{"formula": "NbMoGe4", "sg": "C2/m", "case": "V substituting for Mo, 1 in 6", "xc": "r²SCAN", "length of lattice vector a [Å]": 9.000, "b-axis lattice constant [Å]": 3.345, "unit cell dimension c [Å]": 6.700, "average distance from the impurity site to the 10 nearest atoms [Å]": 2.714, "relative change in volume per atom [%]": -0.225}
{"formula": "BaLaSi2", "sg": "Cmcm", "xc": "r²SCAN", "length of lattice vector a [Å]": 4.660, "b-axis lattice constant [Å]": 14.86, "unit cell dimension c [Å]": 6.756, "ρ_calc [g cm⁻³]": 4.718, "average nearest-neighbor distance ⟨dNN⟩ [Å]": 2.880, "average nearest-neighbor distance around Si (CN = 2) [Å]": 2.454}
{"formula": "SnMg2SiP4", "sg": "I-4", "case": "gallium substituting for tin (Ga_Sn), 1-in-8 replacement", "xc": "r²SCAN", "length of lattice vector a [Å]": 5.792, "unit cell dimension c [Å]": 10.84, "average distance from the impurity site to the 4 nearest atoms [Å]": 2.378, "relative change in volume per atom [%]": -0.696}
{"formula": "WB", "sg": "C2/c", "case": "In substituting for W, 1 in 14", "xc": "r²SCAN", "length of lattice vector a [Å]": 3.199, "b-axis lattice constant [Å]": 8.505, "unit cell dimension c [Å]": 3.090, "average distance from the impurity site to the 7 nearest atoms [Å]": 2.462, "relative change in volume per atom [%]": 1.619}
{"formula": "ZrS2Br2", "case": "antimony substituting for sulfur (Sb_S) (site 1 of 2) in a sheet, 25% Sb doping", "xc": "HSE06", "length of lattice vector a [Å]": 6.909, "b-axis lattice constant [Å]": 12.61, "separation of the outermost nuclei along the surface normal [Å]": 4.276, "average distance from the dopant site to its nearest neighbor [Å]": 2.382, "relative change in area per atom [%]": 5.554}
{"formula": "In2Se5", "sg": "I4/m", "xc": "r²SCAN", "length of lattice vector a [Å]": 7.470, "unit cell dimension c [Å]": 7.045, "ρ_calc [g cm⁻³]": 5.276, "average nearest-neighbor distance ⟨dNN⟩ [Å]": 2.635, "separation of the closest pair of atoms [Å]": 2.629}
{"formula": "SnNbS3Se", "sg": "P3m1", "case": "antimony substituting for tin (Sb_Sn) (next to 6 S), 1-in-6 replacement", "xc": "r2SCAN+D3(BJ)", "length of lattice vector a [Å]": 3.563, "unit cell dimension c [Å]": 23.98, "average distance from the impurity site to the 6 nearest atoms [Å]": 2.588, "relative change in volume per atom [%]": 0.432}
{"formula": "Cd8S5SeTe2", "sg": "Pmm2", "xc": "r²SCAN", "length of lattice vector a [Å]": 4.325, "b-axis lattice constant [Å]": 8.652, "unit cell dimension c [Å]": 12.05, "ρ_calc [g cm⁻³]": 5.135, "average nearest-neighbor distance ⟨dNN⟩ [Å]": 2.602, "average nearest-neighbor distance around S (CN = 4) [Å]": 2.571}
{"formula": "HfRuPdGa intermetallic", "sg": "I-4m2", "case": "zirconium substituting for hafnium (Zr_Hf), 1-in-8 replacement", "xc": "r²SCAN", "length of lattice vector a [Å]": 4.229, "unit cell dimension c [Å]": 6.986, "average distance from the impurity site to the 12 nearest atoms [Å]": 2.834, "relative change in volume per atom [%]": 0.186}
{"formula": "palladium telluride Pd2Te3", "case": "thin film exposing the (10-10) face, thickness t ≈ 11 Å", "xc": "PBEsol", "length of lattice vector a [Å]": 4.090, "b-axis lattice constant [Å]": 15.68, "average nearest-neighbor distance ⟨dNN⟩ [Å]": 2.668, "separation of the outermost nuclei along the surface normal [Å]": 9.373}
{"formula": "TiHf4CN4", "sg": "I4/m", "case": "arsenic substituting for nitrogen (As_N), 1-in-16 replacement", "xc": "r²SCAN", "length of lattice vector a [Å]": 7.214, "unit cell dimension c [Å]": 4.539, "average distance from the impurity site to the 6 nearest atoms [Å]": 2.466, "relative change in volume per atom [%]": 3.485}
{"formula": "Sr2Pt4CuAl3 intermetallic", "sg": "P-4m2", "xc": "r²SCAN", "length of lattice vector a [Å]": 4.342, "unit cell dimension c [Å]": 10.26}
{"formula": "Ta4WMo3", "sg": "Pmmm", "xc": "r²SCAN", "length of lattice vector a [Å]": 3.218, "b-axis lattice constant [Å]": 4.551, "unit cell dimension c [Å]": 9.103}
{"formula": "Y4Se3S", "sg": "Pm-3m", "case": "titanium substituting for yttrium (Ti_Y) (next to 6 Se), 1-in-16 replacement", "xc": "r²SCAN", "length of lattice vector a [Å]": 5.682, "average distance from the impurity site to the 6 nearest atoms [Å]": 2.802, "relative change in volume per atom [%]": -1.172}
{"formula": "tin telluride Sn5Te6", "sg": "C2/m", "case": "selenium substituting for tellurium (Se_Te) (site 1 of 3), 1-in-18 replacement", "xc": "rVV10", "length of lattice vector a [Å]": 7.675, "b-axis lattice constant [Å]": 4.433, "unit cell dimension c [Å]": 21.80, "average distance from the impurity site to the 6 nearest atoms [Å]": 3.156, "relative change in volume per atom [%]": -0.871}
{"formula": "lead diselenide", "sg": "I4/mcm", "measured": "a = 6.427, c = 7.703 Å (powder X-ray diffraction)", "xc": "PBEsol", "length of lattice vector a [Å]": 6.375, "unit cell dimension c [Å]": 7.738}
{"formula": "MgY3Pd4 intermetallic", "sg": "P4/mmm", "xc": "r²SCAN", "length of lattice vector a [Å]": 4.866, "unit cell dimension c [Å]": 6.826}
{"formula": "GaInAg2Se2Te2", "sg": "C2", "case": "bromine substituting for selenium (Br_Se), 1-in-8 replacement", "xc": "r²SCAN", "length of lattice vector a [Å]": 8.919, "b-axis lattice constant [Å]": 12.03, "unit cell dimension c [Å]": 6.272, "average distance from the impurity site to the 4 nearest atoms [Å]": 2.946, "relative change in volume per atom [%]": 2.068}
{"formula": "W2S3Se", "sg": "Pc", "xc": "r2SCAN+D3(BJ)", "length of lattice vector a [Å]": 6.568, "b-axis lattice constant [Å]": 6.399, "unit cell dimension c [Å]": 5.543}
{"formula": "B3Si", "sg": "Imma", "case": "Br substituting for B (site 4 of 4), 1 in 48", "xc": "HSE06", "length of lattice vector a [Å]": 8.509, "b-axis lattice constant [Å]": 12.50, "unit cell dimension c [Å]": 6.275, "average distance from the impurity site to the 6 nearest atoms [Å]": 2.368, "relative change in volume per atom [%]": 3.056}
{"formula": "hexagonal vanadium diboride", "case": "cobalt substituting for vanadium (Co_V), 1-in-8 replacement", "xc": "PBEsol", "length of lattice vector a [Å]": 2.982, "unit cell dimension c [Å]": 2.984, "average distance from the impurity site to the 12 nearest atoms [Å]": 2.276, "relative change in volume per atom [%]": -0.234}
{"formula": "strontium rhodium germanide Sr2Rh5Ge4", "sg": "Fmmm", "xc": "r²SCAN", "length of lattice vector a [Å]": 5.784, "b-axis lattice constant [Å]": 10.11, "unit cell dimension c [Å]": 14.22}
{"formula": "rubidium potassium lithium selenide RbKLi2Se2", "sg": "P4mm", "case": "chlorine substituting for selenium (Cl_Se) (site 2 of 2), 1-in-8 replacement", "xc": "r²SCAN", "length of lattice vector a [Å]": 4.520, "unit cell dimension c [Å]": 7.896, "relative change in volume per atom [%]": 5.101}
{"formula": "lithium tungsten fluoride LiWF6", "sg": "Fm-3m", "case": "oxygen substituting for fluorine (O_F), 1-in-24 replacement", "xc": "PBEsol", "length of lattice vector a [Å]": 7.827, "average distance from the impurity site to the 2 nearest atoms [Å]": 1.923, "relative change in volume per atom [%]": -0.056}
{"formula": "BaLaCuS2Se", "sg": "Cmcm", "xc": "r²SCAN", "length of lattice vector a [Å]": 4.190, "b-axis lattice constant [Å]": 13.79, "unit cell dimension c [Å]": 11.13}
{"formula": "Co4Pt5Zn intermetallic", "sg": "P4/mmm", "case": "iron substituting for platinum (Fe_Pt) (site 1 of 3), 20% Fe doping", "xc": "PBEsol", "length of lattice vector a [Å]": 2.728, "unit cell dimension c [Å]": 17.14, "average distance from the impurity site to the 12 nearest atoms [Å]": 2.500, "relative change in volume per atom [%]": -3.042}
{"formula": "rocksalt gallium telluride", "sg": "Fm-3m", "case": "bromine substituting for tellurium (Br_Te), 1-in-27 replacement", "xc": "r²SCAN", "length of lattice vector a [Å]": 5.877, "average distance from the impurity site to the 6 nearest atoms [Å]": 3.069, "relative change in volume per atom [%]": 0.486}
{"formula": "Co5Sn7 intermetallic", "sg": "I4mm", "case": "ruthenium substituting for cobalt (Ru_Co) (9-fold site), 1-in-15 replacement", "xc": "r²SCAN", "length of lattice vector a [Å]": 8.251, "unit cell dimension c [Å]": 6.210, "average distance from the impurity site to the 9 nearest atoms [Å]": 2.642, "relative change in volume per atom [%]": 1.071}
{"formula": "Cu3Au-type Cu3Pt", "measured": "a = 3.682 Å (ordered Cu3Au type)", "xc": "r²SCAN", "length of lattice vector a [Å]": 3.688, "ρ_calc [g cm⁻³]": 12.77, "average nearest-neighbor distance ⟨dNN⟩ [Å]": 2.608, "separation of the closest pair of atoms [Å]": 2.608}
{"formula": "potassium niobate", "sg": "Amm2", "case": "tantalum substituting for niobium (Ta_Nb), 1-in-8 replacement", "xc": "r²SCAN", "length of lattice vector a [Å]": 3.969, "b-axis lattice constant [Å]": 5.705, "unit cell dimension c [Å]": 5.728, "average distance from the impurity site to the 6 nearest atoms [Å]": 2.011, "relative change in volume per atom [%]": -0.328}
{"formula": "chalcopyrite magnesium silicon phosphide", "sg": "I-42d", "case": "rhenium substituting for magnesium (Re_Mg), 1-in-16 replacement", "xc": "r²SCAN", "length of lattice vector a [Å]": 5.675, "unit cell dimension c [Å]": 10.30, "average distance from the impurity site to the 4 nearest atoms [Å]": 2.325, "relative change in volume per atom [%]": -0.606}
{"formula": "yttrium platinum phosphide Y2Pt8P", "sg": "Cm", "xc": "r²SCAN", "length of lattice vector a [Å]": 5.371, "b-axis lattice constant [Å]": 17.19, "unit cell dimension c [Å]": 4.259}